Computed values

- NaAu₄F₅ (space group No. 87): r²SCAN+rVV10 E_form -1.03 eV atom⁻¹
- Rb₂AgVCl₆ (space group No. 164): HSE E_form -1.67 eV atom⁻¹
- FeAl₆Si₂ (space group No. 189): r²SCAN B0 102 GPa
- HfTi₂N₄ (space group No. 63): r²SCAN+rVV10 elastic shear modulus 173 GPa, modulus of elasticity 429 GPa
- HfCoSi (space group Pnma), (101) surface: r²SCAN vacuum work function 3.62 eV
- HfNbC₂ (space group No. 166): r²SCAN volume per atom 11.8 Å3/atom
- MoMnP (space group No. 62): r²SCAN net magnetization 0.00 μB/atom
- wolframite-type ScNbO4 (space group P2/c): G0W0 with the Bethe-Salpeter equation (from r²SCAN) calculated optical band gap (G0W0-BSE) 4.68 eV, lowest zero-momentum exciton energy EX (G0W0/BSE) 4.72 eV, calculated exciton binding energy included in the optical gap 0.80 eV [measured: band gap = 4.8 eV (monoclinic wolframite-type, powder, UV-vis diffuse reflectance)]
- Na2Mg3F8 (space group C2/m): r²SCAN elastic shear modulus 25 GPa, modulus of elasticity 65 GPa
- Li₄FeSbO₆ (space group No. 5): derived from the RPA on the spins' coupling (on r²SCAN+U's orbitals) (remark: too small to rank the orders) RPA stabilisation of the most favourable antiparallel state with respect to the ferromagnet 2 meV per magnetic atom
- Ni₅Ge(001) surface (space group No. 67): r²SCAN vacuum work function 4.43 eV
- pyroxene CaMnGe₂O₆: r²SCAN+U net magnetization 0.00 μB/atom
- MgHfO₃ (magnesium hafnate) (space group No. 161): DD-r²SCANH with spin-orbit coupling calculated bandgap 8.23 eV
- Ca₃LaAu₄ (space group No. 229): r²SCAN ρ_calc 8.97 g/cc, formation energy ΔEcp relative to the most competing phases 36 meV per atom, cohesive energy Ec 3.81 eV atom⁻¹, density of states at the Fermi level 0.67 per eV per atom
- AgCuZnGeTe4 (space group I-4), (213) surface: r²SCAN surface energy σ 0.37 J m-2
- ScTi₂Co₃ (space group No. 123): GGA-PBEsol elastic shear modulus 52 GPa, modulus of elasticity 139 GPa